DFT results

Sb2S3, sheet, +2.25% biaxial strain in its plane / r2SCAN meta-GGA / computed band gap Eg: 1.34 eV
CMg3Te (Pm-3m), under biaxial strain of +1.2% in the (001) plane / GGA-PBEsol (remark: without LO-TO splitting) / highest-frequency Γ mode without LO–TO splitting: 543 cm⁻¹
GaIn5N5Sb (P3m1) / PET-MAD-S 1.6 (machine-learned potential) (remark: without LO-TO splitting) / highest-frequency Γ mode without LO–TO splitting: 664 cm⁻¹
MoReS8Ti2 (P3m1) / PBE+D3(BJ) / unit cell dimension a: 3.236 Å / unit-cell parameter c: 23.43 Å / crystallographic density Dx: 4.958 g/cm^3 / average distance from each atom to its closest neighbor: 2.404 Å / distance from molybdenum to the closest atom in its first coordination shell: 2.416 Å / maximum first-shell Mo–neighbour separation r_max: 2.422 Å
AgLa2Sb4Zn (P-4m2), under biaxial strain of -3% in the (001) plane / r2SCAN meta-GGA / DOS within ~0.2 eV of EF: 0.206 states/eV per atom / strain energy: 17.85 meV per atom / direction-averaged in-plane stress σip (positive for tension): -3.703 GPa
NiCuAl3 (P3m1), at 2.5 GPa / rSCAN / computed band gap Eg: 0.00 eV
wurtzite cadmium telluride / r2SCAN meta-GGA / volume: 35.4 A^3/atom; vs lab value: CdTe (F-43m): volume = 34.01 Å³/atom (diffraction)
MoN7Nb6 (R-3m) / GGA-PBEsol / volume: 10.4 A^3/atom